Calculated properties

At the DFT (r2SCAN) level, Ag4Au5Cu [P2/m] shows a volume of 16.9 Å³ per atom.
According to vdW-DF-cx, C7H12Cl6N6O6 [C2, no. 5] (at 3 GPa) has a volume of 10.2 Å³ per atom. As measured, C7H12Cl6N6O6 (C2) at ambient pressure has a volume of 12.30 Å³/atom (295 K, diffraction).
At the SOGGA level, ZrTaNbSb [I4/mmm] shows a volume of 19.2 Å³ per atom.
According to DFT (r2SCAN), lanthanum vanadium trioxide (LaVO3) [Imma, no. 74] has a volume of 12.0 Å³ per atom. In the lab, LaVO3 (Pnma) shows a volume of 12.11 Å³/atom (diffraction).
According to DFT (r2SCAN), CrHg3 [I4/mmm, no. 139] (remark: not the ground state) has a volume of 21.4 Å³ per atom.
According to HSEsol, CsCl-type LaIn [Pm-3m] has a volume of 29.8 Å³ per atom.
According to PET-OMat-S (machine-learned potential), Zn4SSeTe2 [C2/m, no. 12] has a volume of 21.1 Å³ per atom.
According to PET-OMat-S (machine-learned potential), BaCaAg2As2 [P-3m1, no. 164] (+0.75% axial strain in the [11-20] direction) has a volume of 25.5 Å³ per atom.